Cu3TaSe4 (P-43m): theory against experiment

Band gap. In the lab it is 2.43 eV (powder, optical absorption). Calculations give 0.80 eV with evGW@r2SCAN, 0.79 eV with GW (G₀W₀@PBE), 1.53 eV with DFT (LDA), 1.60 eV with DFT-PBE, 1.54 eV with vdW-DF-cx, 3.33 eV with PBE0, 3.28 eV with PBEsol0, 1.55 eV with DFT-PBEsol, 2.58 eV with GLLB-SC, 1.53 eV with LDA (VWN), 2.46 eV with HSEsol, 2.94 eV with B3LYP, 1.75 eV with DFT-r2SCAN and 2.51 eV with DFT-HSE06.

Lattice constant a. Measurements give 5.664 Å (powder). Calculations give 5.602 Å with DFT-PBEsol and 5.586 Å with DFT-r2SCAN.